First-principles data

PET-OMAD-S (machine-learned potential) predicts that the neutral Ge vacancy (VGe) in GeSi₃C₃Sn (P3m1) (supercell size: 32 atoms, reference: pure elements) has a defect formation energy of -0.77 eV.
SevenNet-0 (machine-learned potential) predicts that Cs4H4Se3SO16 (P1) has an E_f of -1.28 eV/atom.
PBEsol gives MgGeN2 (P3m1) an E_f of -0.45 eV/atom.
PBEsol gives the (001) surface of Ti2NbN3 (I4/mmm) (6.5 Å film) a DOS near E_F (about ±0.2 eV) of 0.333 states/eV per atom.
PBE predicts that Au₃AgIn (P3m1) has a DOS near E_F (about ±0.4 eV) of 0.380 states/eV per atom.
PBEsol predicts that B substituting for C (next to 1 Nb and 3 Si) in NbSi2C3 (P3m1) (1 in 12) has a DOS near E_F (about ±0.4 eV) of 0.328 states/eV per atom.
LDA predicts that NbW3S8 (Pmm2) has a DOS near E_F (about ±0.4 eV) of 0.232 states/eV per atom.
r2SCAN+D3(BJ) predicts that Si substituting for As in Ag3AsS3 (R3c) (25% Si) has a theoretical largest energy gap near the Fermi level of 0.612 eV and a theoretical HOMO-LUMO energy gap ΔE_HL of 0.612 eV. In experiments on undoped Ag3AsS3 (R3c), the optical gap is 2.01 eV (with the transitions taken as indirect, at an unstated temperature, from a Tauc plot).
PBEsol gives PbCd₂S₃ (Imm2) an E_f of -0.51 eV/atom.
WC predicts that an ultrathin sheet of chromium silicon telluride (R3̄) (2-layer slab) has a maximum atom-resolved spin moment of 2.852 Bohr magnetons.
PBEsol predicts that a neutral N self-interstitial (Nᵢ) in Sc₂In₂AlN₅ (R3m) (40-atom host supercell) (remark: doubtful) has a total magnetic moment per cell of 0.373 Bohr magnetons and a maximum atom-resolved spin moment of 0.097 Bohr magnetons.
PBE+D3(BJ) predicts that the neutral As vacancy (VAs) (site 4 of 4) in Ga₅PAs₄ (Cm) (supercell size: 30 atoms, reference: pure elements) (remark: doubtful: it includes the strain energy of another functional's geometry) has a defect formation energy of 3.05 eV.